Within r2SCAN+D4, Bi3TeS2 (P-3m1) is found to have an incompressibility of 32 GPa.

Within r2SCAN, ScAsS (Pnma) is found to have a crystallographic density Dx of 4.26 g/cm^3, an energy above the lowest-energy combination of other phases of 111 meV per atom and an energy of cohesion of 4.75 eV atom⁻¹.

the potassium silver arsenide K3Ag3As2 (R-3m) was studied in an optimally tuned hybrid (PBE-based, with a spin-orbit correction), where its calculated smallest vertical gap minus fundamental gap at the optimally tuned hybrid level equals 0.00 eV.

Re2SeS3 (P-1) was studied in strained cells' levels (r2SCAN, without spin-orbit coupling), where its electron DP constant equals 2.0 eV.

the praseodymium manganese silicide PrMn2Si2 (I4/mmm) was studied in r2SCAN, where its volume equals 18 Å3/atom. In experiments on it, the volume is 17.05 Å³/atom (diffraction).

Within Boltzmann equation in r2SCAN+rVV10, calcite-type AlBO3 (R-3c) is found to have a relative coherence contribution to the lattice thermal conductivity at 300 K (BTE, r2SCAN) of 0.85 %, a lattice thermal conductivity anisotropy ratio κ_max/κ_min at 300 K (BTE, r2SCAN) of 1.07, a lattice thermal conductivity along the least conductive direction at 300 K (BTE, r2SCAN) of 45.33 W m-1 K-1, an average phonon linewidth-to-frequency ratio at 300 K from the Boltzmann transport equation with r2SCAN of 0.51 % and an average κ_lat (r2SCAN+vdW, 300 K) of 47.4 W m-1 K-1.

Within r2SCAN, the yttrium nickel germanide YNi2Ge3 (I4/mmm) is found to have a shear modulus of 61 GPa and a modulus of elasticity of 158 GPa.

Within Meep, on r2SCAN+rVV10, the Sr-Rh-Sn compound SrRh2Sn2 (P4/nmm) is found to have a wire grid polarizer contrast ratio at 193 nm of 21.0 dB and a 193 nm transmittance as a wire-grid polarizer of 27 %.